DFT results

At the N12 level, V$_3$Hf$_3$C$_2$N$_4$ [P3m1] shows a formation energy from the elements of -1.1 eV/atom.
At the PET-OMat-S (machine-learned potential) level, TiCu$_3$NaS$_4$ [P$\bar{4}$3m] shows a formation energy from the elements of -0.8 eV/atom.
At the DFT-PBEsol level, GaCuY$_2$ [Fm$\bar{3}$m] shows a formation energy from the elements of -0.4 eV/atom.
According to DFT-HSE06, W$_3$Zr$_2$N$_5$ [P$\bar{6}$m2] (remark: doubtful: it includes the strain energy of another functional's geometry) has a formation energy from the elements of -0.7 eV/atom.
According to DFT-r2SCAN, AlGa$_2$In$_3$As$_6$ [C222] has a formation energy from the elements of -0.4 eV/atom.
At the DFT (LDA) level, HP1-silicon disulfide (remark: doubtful: it includes the strain energy of another functional's geometry) shows a formation energy from the elements of -0.7 eV/atom. In experiments on SiS2 (Ibam), the formation enthalpy is -250 kJ/mol (298 K, thermochemical tables).
According to DFT-r2SCAN, MnAgF6 [No. 148] (remark: doubtful) has a formation energy from the elements of -2.1 eV/atom.
According to DFT-HSE06, In2SeMoO8 [Cmmm] has a formation energy from the elements of -1.3 eV/atom.
According to LAK, Ba2Sb2O5 [P21/c] (remark: doubtful: it includes the strain energy of another functional's geometry) has a formation energy from the elements of -2.3 eV/atom.
According to PET-OMAD-S (machine-learned potential), Ag$_2$In$_2$AuSb [R$\bar{3}$m] has a formation energy from the elements of 0.0 eV/atom.
According to DFT (LDA), PbCa$_2$Br$_6$ [C2/m] has a formation energy from the elements of -2.0 eV/atom.
At the DFT-r2SCAN level, Hf2SnSb3 [P-4m2] shows a formation energy from the elements of -0.4 eV/atom.
According to PET-OMat-S (machine-learned potential), PtMgLaGe$_2$ [I$\bar{4}$m2] has a formation energy from the elements of -0.8 eV/atom.
According to PET-OMAD-S (machine-learned potential), IrNaS$_2$ [R$\bar{3}$m] has a formation energy from the elements of -0.7 eV/atom.
At the DFT-r2SCAN level, Al$_2$AgCuSe$_4$ [I$\bar{4}$] shows a formation energy from the elements of -0.7 eV/atom.
According to DFT-HSE06, AlPd$_2$Ta [P4/mmm] has a formation energy from the elements of -0.7 eV/atom.